Simulation summary

We ran HSE06 on Co2 Ge1 Ru1 Si2 (space group No. 99) and found that its volume per atom is 11.7 Å3/atom.
When Fe4 Hf1 Si3 (space group No. 123) (-3% biaxial strain parallel to (001)) is calculated with PBEsol, the volume per atom is 11.0 Å3/atom.
We ran r²SCAN on In1 S1 (space group No. 58) (-2.4% biaxial strain parallel to (100)) and found that its volume per atom is 24.9 Å3/atom. Experimentally, unstrained In1 S1 (Pnnm) has a volume of 23.29 Å³/atom (diffraction).
We ran PBEsol on infinite-layer CaCuO2 (-0.8% biaxial strain parallel to (110)) and found that its volume per atom is 11.3 Å3/atom.